First-principles data

With SCAN+rVV10, we obtain for a 2D slab of Bi2SSb4Te8 [No. 8] (1 layer) an electron affinity of 4.47 eV.

With mBEEF, we obtain for Sn substituting for Sb in Hf4AlC2Sb [P-6m2] (1 in 4) a density of states within about 0.4 eV of the Fermi level of 0.346 states/eV per atom.

Calculations on a substitutional Ta atom (Ta_{Ag}) (site 2 of 2) in 4H-silver [No. 194] (1 in 36) with GAM yield a density of states within about 0.4 eV of the Fermi level of 0.353 states/eV per atom.

With HSE06 hybrid DFT, we obtain for substitutional O on the Se site (O_{Se}) in chalcopyrite silver aluminum selenide (1 in 16) a substitution energy of -2.11 eV.

Calculations on substitutional Al on the Sc site (Al_{Sc}) in 3R-CuO2Sc (1 in 7) with DD-RSH-CAM yield a computed widest gap near the Fermi level of 4.686 eV and a computed gap between filled and empty levels of 4.686 eV. In experiments on undoped CuO2Sc (3-layer polytype, R-3m), the optical gap is 3.88 eV (powder, UV-vis absorption spectra).

Calculations on Se3Sr [No. 113] with PET-OMat-S (machine-learned potential) yield a formation energy of -0.95 eV per atom.

With GGA-PBEsol, we obtain for substitutional Sc on the Y site (Sc_{Y}) in AlCuMg3Y3Zn [No. 174] (1 in 9) a density of states within about 0.4 eV of the Fermi level of 0.738 states/eV per atom.

With DFT-LDA, we obtain for a 2D slab of BiBr6Rh [No. 5] (2 layers) an ionization energy of 6.39 eV.

Calculations on a neutral Si vacancy (site 7 of 10) in SnSi10C [Pm] (48-atom cell, from the pure elements) with MACE-MPA-0 (machine-learned potential) yield a formation energy of 2.25 eV.

With rev-vdW-DF2, we obtain for the (001) surface of MgRh4Ge6 [I-42m] (4.5 Å film) a work function of 4.97 eV.

With GGA-PBEsol, we obtain for a neutral Ga-on-Al antisite in ScTiCu4GaAl [P4/mmm] (32-atom cell, from the pure elements) a formation energy of 0.15 eV.

With mBEEF, we obtain for Al3As5In2 [No. 8] a hole mass (harmonic mean over directions) of 0.215 m_e.

With GGA-PBEsol, we obtain for HgMgTe4Zn2 [No. 82] a volume of 30.8 Å³ per atom.

With DFT-LDA, we obtain for AgIrMoW [No. 51] (remark: doubtful: it includes the strain energy of another functional's geometry) a formation energy of 0.12 eV per atom.

With MACE-MPA-0 (machine-learned potential), we obtain for substitutional Ga on the As site (Ga_{As}) (6-fold site) in α-arsenic telluride (1 in 12) (remark: doubtful: it includes the strain energy of another functional's geometry) a substitution energy of -0.39 eV.

Calculations on the (010) surface plane of laurionite-type HIOSr (10.5 Å film) with r2SCAN meta-GGA yield a computed band gap of 4.02 eV.

Calculations on a neutral Zn-on-Pd antisite (Zn_{Pd}) (site 1 of 2) in O8Pd3Zn2 [No. 12] (26-atom cell) with r2SCANh yield a computed widest gap near the Fermi level of 1.330 eV, a computed gap between filled and empty levels of 0.000 eV, a net spin moment of the cell of 2 μB and a largest spin moment on one atom of 0.246 μB.

Calculations on the (110) surface of RuCuAl3 [I4mm] (8.8 Å film) with DFT-LDA yield a work function of 4.67 eV.

With r2SCAN-L, we obtain for Mn3Nb6O11 [No. 164] (remark: not the ground state) a largest spin moment on one atom of 4.463 μB.

Calculations on Sr4Pt2Pd [R-3m] with GGA-PBEsol yield an elastic constant C33 of 67.39 GPa, an elastic constant C44 of 25.33 GPa, a highest zone-centre vibration of the computed cell of 141.3 cm⁻¹, a Poisson's ratio (Hill average) of 0.307, a longitudinal speed of sound in a polycrystal of 3.168 km/s and a transverse speed of sound in a polycrystal of 1.673 km/s.

Calculations on a neutral vacancy on the Ag sublattice (V_{Ag}) (next to 6 Ag, 4 Au and 2 Pt) in Ag2AuPt [No. 25] (32-atom cell, from the pure elements) with GGA-PBEsol yield a formation energy of 1.12 eV.

With r2SCAN+rVV10, we obtain for the (110) surface plane of CoCu3Ni [No. 107] (5.3 Å film) (remark: doubtful: it includes the strain energy of another functional's geometry) a surface energy of 2.34 J/m².

With HSE06 hybrid DFT, we obtain for a slab cut parallel to the (101) plane of Mg2PdSn2 (about 9 Å thick (on the ordered crystal's own axes), with Cd for the outermost Mg) a density of states within about 0.2 eV of the Fermi level of 0.174 states/eV per atom.

With r2SCAN+SOC, we obtain for the (110) surface of AuZnGe [F-43m] (10.7 Å film) (remark: doubtful: it includes the strain energy of another functional's geometry) a surface energy of 0.82 J/m².